First-principles data

According to optB88-vdW, K2ClBr (C2/m, No. 12) ([100]–[010] shear strain: +4.5%) has a hole conductivity effective mass (directional harmonic mean) of 1.579 m₀, an E_strained − E_unstrained of 3.964 meV atom⁻¹ and a shear stress σs of 0.857 GPa.

At the DFT (r2SCAN) level, NbCr3C4 (C2/m, No. 12) (NM calculation) (remark: doubtful: it includes the strain energy of another functional's geometry) shows an energy relative to the FM-initialized state of 432.0 meV per Cr atom.

At the DFT (PBE) level, Si6CSn5 (Cm, No. 8) (uniaxial [100] strain of +1.2%) shows a distance from tin to the furthest atom in its first coordination sphere of 3.308 Å and an average lateral strain of -0.306 %.

At the DFT (PBEsol) level, Cs2SiF6 (Fm-3m, No. 225) (uniaxial [111] strain of -1%) shows an a of 8.842 Å, a D_calc of 3.920 g/cc, a ⟨dNN⟩ of 2.028 Å, a d_min(F–first shell) of 1.708 Å, a distance from fluorine to the furthest atom in its first coordination sphere of 1.708 Å and an average lateral strain of 0.338 %. Measurements on unstrained Cs2SiF6 (K2PtCl6 type (J1_1), Fm-3m) find a = 8.89 Å.

According to PET-OMAD-S (machine-learned potential), Ti6BSi2 (P-62m) has a cell volume per atom of 14.3 Å³ per atom. In experiments on it, the volume is 14.86 Å³/atom (diffraction).

According to DFT (LDA), Mn3NiN (Pm-3m) has a density of states N(E) averaged over approximately EF ± 0.2 eV of 1.158 states/eV per atom.

According to HSE06@PBE, Mg2LaTaO6 (R-3) (-2% biaxial strain in the (0001) plane) has a calculated smallest direct gap of 6.351 eV.

At the DFT (r2SCAN) level, Ti2MoCN2 (P-3m1, No. 164) shows an a of 3.016 Å, a unit-cell parameter c of 15.06 Å, a D_calc of 6.487 g/cc, a ⟨dNN⟩ of 2.124 Å, a d_min(N–first shell) of 2.108 Å and a distance from nitrogen to the furthest atom in its first coordination sphere of 2.248 Å.

At the GFN1-xTB (tight binding) level, In7NP6 (Imm2) shows a lowest q = 0 optical phonon frequency ν_opt (minus sign if imaginary) of 38.37 1/cm.

At the DFT (r2SCAN) level, Hf2CSi (Pmmn) shows a distance from hafnium to the furthest atom in its first coordination sphere of 2.270 Å.

According to DFT (PBEsol), CdZnTe2 (R3m, No. 160) (biaxial ε∥ = -3%, (0001) plane) has an a of 4.288 Å, a unit-cell parameter c of 22.29 Å, a D_calc of 6.077 g/cc, a ⟨dNN⟩ of 2.647 Å, a d_min(Zn–first shell) of 2.611 Å and a distance from zinc to the furthest atom in its first coordination sphere of 2.625 Å.

According to PET-MAD-S 1.6+D3(BJ) (machine-learned potential), Ga5Al2P2As5 (R3m) (+3% uniaxial strain along [1-100]) has a cell volume per atom of 22.1 Å³ per atom.

At the DFT (LDA) level, Mo2SSe2Te (P3m1, No. 156) ([11-20]–[0001] shear strain: +4.5%) shows an E_strained − E_unstrained of 2.475 meV atom⁻¹ and a shear stress σs of 0.834 GPa.

At the DFT (PBEsol) level, 27R-SiC (uniaxial [11-20] strain of +0.8%) shows an a of 3.080 Å, a unit-cell parameter c of 67.94 Å, a D_calc of 3.205 g/cc, a ⟨dNN⟩ of 1.885 Å, a d_min(C–first shell) of 1.884 Å and a distance from carbon to the furthest atom in its first coordination sphere of 1.895 Å. When unstrained SiC (27R, R3m) is measured, a = 3.073, c = 67.86 Å and the density is 3.21 g/cm³.

According to DFT (LDA), TiPd2NiSi4 (Pm) has a calculated band-gap energy of 0.00 eV.

According to PBE+D3(BJ), ZrW2MoSe8 (P-6m2) has a cell volume per atom of 20.8 Å³ per atom.